HSE06 hybrid DFT run on SrTa₂O₆ (space group Pbcn) (remark: without LO-TO splitting) finished: ω_max(Γ) = 922 1/cm
r2SCAN meta-GGA run on ordered Hf₀.₇₅Zr₀.₂₅O₂ (space group P-42m) (remark: without LO-TO splitting) finished: ω_max(Γ) = 730 1/cm
r2SCAN meta-GGA run on YInO₃ (space group P6₃cm) (remark: without LO-TO splitting) finished: ω_max(Γ) = 640 1/cm; vs expt.: highest zone-centre phonon = 611 cm⁻¹ (powder, 295 K, Raman)
r2SCAN meta-GGA run on Pb₂ZnSi₂O₇ (space group P4₂/mnm) (remark: without LO-TO splitting) finished: ω_max(Γ) = 1039 1/cm
r2SCAN meta-GGA run on Bi₂MgO₄ (space group P4₂/mbc) (remark: without LO-TO splitting) finished: ω_max(Γ) = 703 1/cm
r2SCAN meta-GGA run on Pb₂Al₆SnSi₆O₂₄ (space group P-3) (remark: without LO-TO splitting) finished: ω_max(Γ) = 1168 1/cm
r2SCAN meta-GGA run on pyrochlore Lu₂Ge₂O₇ (space group Fd-3m) (remark: without LO-TO splitting) finished: ω_max(Γ) = 783 1/cm
r2SCAN meta-GGA run on SnWO4 (space group C2/c) (remark: without LO-TO splitting) finished: ω_max(Γ) = 936 1/cm; vs expt.: SnWO4 (Pnna): highest zone-centre phonon = 778 cm⁻¹ (powder, micro-Raman spectroscopy)
r2SCAN meta-GGA run on Hf₂GeSiO₈ (space group I-4) (remark: without LO-TO splitting) finished: ω_max(Γ) = 866 1/cm
r2SCAN meta-GGA run on La₁₇GdO₂₄Cl₆ (space group P2/m) (remark: without LO-TO splitting) finished: ω_max(Γ) = 605 1/cm
r2SCAN meta-GGA run on mullite-type Bi₂Al₄O₉ (remark: without LO-TO splitting) finished: ω_max(Γ) = 927 1/cm; vs expt.: highest zone-centre phonon = 922 cm⁻¹ (powder, FTIR absorption peak)
HSE06 hybrid DFT run on ZnHfTa2O8 (space group P2) (remark: without LO-TO splitting) finished: ω_max(Γ) = 860 1/cm
r2SCAN meta-GGA run on Sr3LaTa3O11(O2) (space group P1) (remark: without LO-TO splitting) finished: ω_max(Γ) = 925 1/cm
r²SCAN+U run on La₂MoO₆ (space group C2/c) (remark: without LO-TO splitting) finished: ω_max(Γ) = 853 1/cm
PBE0 run on ScGa₂AlO₆ (space group Pna2₁) (remark: without LO-TO splitting) finished: ω_max(Γ) = 806 1/cm
r2SCAN meta-GGA run on Ba₂GaTaO₆ (space group Fm-3m) (remark: without LO-TO splitting) finished: ω_max(Γ) = 789 1/cm
r²SCANh run on Sr₃WO₆ (space group R-3) (remark: without LO-TO splitting) finished: ω_max(Γ) = 802 1/cm
HSE06 hybrid DFT run on SrSO4 (space group P21/c) (remark: without LO-TO splitting) finished: ω_max(Γ) = 1260 1/cm; vs expt.: SrSO4 (Pnma): highest zone-centre phonon = 1190 cm⁻¹ (295 K, Raman spectroscopy)
HSE06 hybrid DFT run on double perovskite La₂MgGeO₆ (remark: without LO-TO splitting) finished: ω_max(Γ) = 732 1/cm
r2SCAN meta-GGA run on NdSm₂Ta₃O₁₂ (space group C2/c) (remark: without LO-TO splitting) finished: ω_max(Γ) = 819 1/cm
r2SCAN meta-GGA run on AcTaO₄ (space group Cmc2₁) (remark: without LO-TO splitting) finished: ω_max(Γ) = 814 1/cm
r2SCAN meta-GGA run on BaAl₂O₄ (space group P6₃/mcm) (remark: without LO-TO splitting) finished: ω_max(Γ) = 1005 1/cm
r²SCAN+U run on Ba₃Mo₂O₉ (space group P6₃/mmc) (remark: without LO-TO splitting) finished: ω_max(Γ) = 876 1/cm
r2SCAN meta-GGA run on BeSn₂Si₂O₇ (space group P-42₁m) (remark: without LO-TO splitting) finished: ω_max(Γ) = 1055 1/cm
HSEsol run on LaTaO4 (space group Pna21) (remark: without LO-TO splitting) finished: ω_max(Γ) = 908 1/cm; vs expt.: LaTaO4 (P21/c): highest zone-centre phonon = 832 cm⁻¹ (polycrystal, 97.5% dense, infrared reflectivity fit)
HSE06 hybrid DFT run on perovskite YScO₃ (remark: without LO-TO splitting) finished: ω_max(Γ) = 673 1/cm
r2SCAN meta-GGA run on LaSc(BO₃)₂ (space group P2₁) (remark: without LO-TO splitting) finished: ω_max(Γ) = 1374 1/cm
r²SCAN+rVV10 run on NaSiO(OH)₃ (space group R-3) (remark: without LO-TO splitting) finished: ω_max(Γ) = 2964 1/cm
r2SCAN meta-GGA run on NdThGeTaO₈ (space group I-4) (remark: without LO-TO splitting) finished: ω_max(Γ) = 836 1/cm
r2SCAN meta-GGA run on Mg₂Hf₅O₁₂ (space group P-1) (remark: without LO-TO splitting) finished: ω_max(Γ) = 769 1/cm
r2SCAN meta-GGA run on CeTh₇O₁₆ (space group Fmmm) (remark: without LO-TO splitting) finished: ω_max(Γ) = 593 1/cm
r2SCAN meta-GGA run on W2O7 (space group I-4) (remark: without LO-TO splitting) finished: ω_max(Γ) = 1611 1/cm